vdW-DF-cx gives VMoCu2Al2 (P4mm) (remark: doubtful: it includes the strain energy of another functional's geometry) an energy of mixing ΔE_mix (reference states: VCuAl and MoCuAl, both in space group P4/nmm) of -6.657 meV per atom.
DFT-HSE06 predicts that BaRh2Zn (C2/m) has a density of states N(E) averaged over approximately EF ± 0.4 eV of 0.366 states/eV per atom.
MACE-MPA-0 (machine-learned potential) gives Y2PdGa (Amm2) (remark: without LO-TO splitting) a highest-frequency Γ mode without LO–TO splitting of 163 cm^-1.
DFT-r2SCAN predicts that K2Li2ThO4 (C2/m) has a minimum optical phonon frequency ω_min at the Γ point (imaginary modes negative) of 86.19 cm^-1, a one-third of the trace of the high-frequency dielectric tensor of 3.018 and a mean long-wavelength refractive index of 1.737.
AM05 gives Ga3SiCN3 (Pm) (remark: doubtful: it includes the strain energy of another functional's geometry) a ΔEf of -0.58 eV per atom.
DFT-PBEsol gives TiRu3RhAl3 (Amm2) a room-temperature resistivity of 10.1 μΩ·cm.
DFT-HSE06 gives MgLaScIn (F-43m) a minimum optical phonon frequency ω_min at the Γ point (imaginary modes negative) of 124.9 cm^-1.
DFT-PBEsol gives ordered Mg0.2Cd0.8S0.4Se0.6 (R3m) an elastic constant C13 of 38.32 GPa, an elastic constant C33 of 86.61 GPa, an elastic constant C44 of 13.87 GPa, a νH of 0.364, an aggregate compressional wave velocity VP of 3.933 km s⁻¹ and a vt (polycrystal) of 1.816 km s⁻¹.
HLE16 predicts that sphalerite zinc selenide (0.5 GPa) has a one-third of the trace of the high-frequency dielectric tensor of 5.121, a mean long-wavelength refractive index of 2.263 and a birefringence (ne − no) of 0.000. Experiment gives ZnSe (F-43m) at ambient pressure a refractive index of 2.66 (at 588 nm). Experiment gives ZnSe (cubic, F-43m) at ambient pressure an electronic permittivity of 5.9.
DFT-PBEsol gives AlNb5 (Cmmm) (7.5 GPa) an average volume per atom of 16.5 Å3/atom.
OFR2 gives TaCr2 (Fd-3m) an average volume per atom of 13.4 Å3/atom. In the lab, TaCr2 (P63/mmc) shows a volume of 14.11 Å³/atom (diffraction).
r2SCAN+rVV10 gives ZnIn2SnO6 (R3) (uniaxial strain ∥ [0001]: +1.2%) a ΔE vs. the undeformed cell of 0.910 meV per atom and a uniaxial normal stress (compression negative) of 2.050 GPa.
DFT-HSE06 predicts that CaTi2O5 (C2) (remark: doubtful: the cell isn't fully relaxed) has a calculated bandgap energy of 3.77 eV.
DFT (LDA) gives Ti3Fe2Zn (P4/mmm) (at 2.5 GPa) a calculated bandgap energy of 0.00 eV.
PET-OMat-S (machine-learned potential) gives Ti4CN2 (I4/mmm) a bulk modulus of 216 GPa.
AM05 predicts that Sc2RuNi (P4/mmm) has a ΔEf of -0.53 eV per atom.